Simulation summary

Crystal  Space group  Case  Functional  Remark  Result  experiment
BiI2S2Sb  Pmn21, No. 31  sheet, 1-layer slab  PBE+D4  -  average electron effective mass 0.27 m₀  -
IrNi2PtSi4  Pm, No. 6  point defect Ge_Si (next to 2 Ir, 3 Ni and 1 Pt), x_Ge = 25%  GGA-PBEsol  -  average DOS within approximately ±0.4 eV of the Fermi level 0.318 states/eV per atom  -
LiF  Fm-3m  Se substituting for F, 1 in 16  GGA-PBE  -  computed largest gap near E_F 4.999 eV; computed ε(lowest unoccupied) − ε(highest occupied) 0.663 eV  undoped LiF (rock-salt, Fm-3m): band gap = 14.0 eV (approximate)
Sb2Te3  R-3m  sheet, 1 layer  PBEsol+D3(BJ)  -  ionization potential 4.94 eV  -
2H β-GaSe  -  sheet, 3L  HSE06@PBE  -  computed energy band gap 2.00 eV  GaSe (P63/mmc): band gap = 3.5 eV (film, doped, 1 layer, 77 K, scanning tunnelling spectroscopy)
ordered InP0.5As0.5  P-4m2, No. 115  neutral point defect V_As, 32 atoms per supercell  RPBE  -  computed ε(lowest unoccupied) − ε(highest occupied) 0.000 eV  -
Cr3SeTe2 (11-20) surface  P-6m2, No. 187  film thickness 7.6 Å  GGA-PBEsol  -  average distance from each atom to its closest neighbor 2.636 Å; vertical distance between the film's topmost and bottommost nuclei 6.189 Å; min. internuclear distance 2.522 Å  -
ordered AlSe0.5S0.5  P-6m2, No. 187  -  HSEsol  -  computed largest gap near E_F 1.942 eV; computed ε(lowest unoccupied) − ε(highest occupied) 1.942 eV  -
L11 NiCu  R-3m  (10-10) surface, 3.6 Å film  GGA-PBEsol  -  average DOS within approximately ±0.2 eV of the Fermi level 1.468 states/eV per atom  -
Mn  Fm-3m  -  GGA-PBEsol  doubtful  average DOS within approximately ±0.2 eV of the Fermi level 1.425 states/eV per atom; mean magnitude of the group velocity on the Fermi surface 4.110 10⁵ m/s  -
HfGe2TiO8  I-4  -  GGA-PBEsol  -  bulk modulus K 223 GPa  -
Hf4C3N  R-3m  -  GGA-PBEsol  -  average DOS within approximately ±0.2 eV of the Fermi level 0.152 states/eV per atom  -